[r2SCAN+D4] BiTeF (space group No. 156): calculated band-gap energy = 1.4 eV
[r2SCAN+U] Cs₄FeCr₂F₁₂ (space group No. 12) (remark: the magnetic order is undecided): max. atomic moment = 3.54 μB, saturation magnetization = 0.37 T, energy gain of the FM state over the most stable alternative spin configuration = 0.0 meV per magnetic atom
[r2SCAN+U] NaNiF₃ (space group No. 221): formation energy = -2.5 eV per atom
[r2SCAN] YGaAl (space group No. 187): compression modulus = 74 GPa
[r2SCAN] GdHO (space group No. 216): formation energy = -2.4 eV per atom
[r2SCAN] K₃NaMo₂O₈ (space group No. 164): mean atomic volume = 17 A^3/atom; vs experiment: K3NaMo2O8 (C2/c): volume = 17.14 Å³/atom (290 K, diffraction)
[HSE06] RbCu₂AuTe₂ (space group No. 12): calculated band-gap energy = 0.8 eV
[HSE06] AlOCl (space group No. 29): calculated smallest direct band-gap energy Eg,dir = 5.61 eV
[r2SCAN] Cs₂LuInF₆ (space group No. 225): D_calc = 5.17 g/cm^3, E_hull (compound itself excluded from the hull) = 74 meV atom⁻¹, cohesive energy (E_coh) = 4.63 eV per atom
[r2SCAN] LiYCoH₅ (space group No. 129): magnetic moment = 0.0 μB/atom
[HSE06] matlockite-type BaClF (space group No. 129): calculated smallest direct band-gap energy Eg,dir = 6.81 eV
[r2SCAN] YMgGaSi₂ (space group No. 156): mean atomic volume = 21 A^3/atom
[r2SCAN+rVV10] PaCCl3 (space group P-1): mean atomic volume = 26 A^3/atom
[r2SCAN+rVV10] (Se₈)(SCl₂)₂ (space group No. 1): magnetic moment = 0.0 μB/atom
[r2SCAN+U] MnVF₆ (space group No. 148): mean atomic volume = 13 A^3/atom
[r2SCAN] VNi3 (space group P63/mmc): max. atomic moment = 1.08 μB, saturation magnetization = 0.03 T, absolute DOS spin polarization at EF = 20 %, energy gain of the FM state over the most stable alternative spin configuration = -16.2 meV per magnetic atom
[r2SCAN] Li₂AgBiO₄ (space group No. 13): mean atomic volume = 12 A^3/atom
[r2SCAN+U] Bi₂MnO₆ (space group No. 136): D_calc = 8.05 g/cm^3, electronic density of states at the Fermi level N(EF) = 0.156 per eV per atom
[r2SCAN+rVV10] CsHoS₂ (space group No. 140) (remark: 4f moments left out): magnetic moment = 0.0 μB/atom
[r2SCAN+rVV10 with independent particles and HSE06's gap] Tl₂Ba₂Se₃ (space group No. 166), gap: HSE06, wavelength: 589, thickness: 500: ε∞ (IPA) = 6.46
[r2SCAN] Ac₂MgTiO₆ (space group No. 148): formation energy = -3.6 eV per atom
[r2SCAN] EuGdLuO₄ (space group No. 36): magnetic moment = 0.0 μB/atom
[r2SCAN+U] CrVO4-type InVO₄, element: Li: average Li binding energy at interstitial sites = 2.25 eV per atom, average Li intercalation voltage = 2.25 V, volume expansion upon Li insertion = 0.1 %, number of Li atoms inserted per formula unit = 1, energy above the convex hull of competing phases when fully loaded with lithium = 87 meV atom⁻¹
[HSE06] ThPtGe (space group No. 186): magnetic moment = 0.0 μB/atom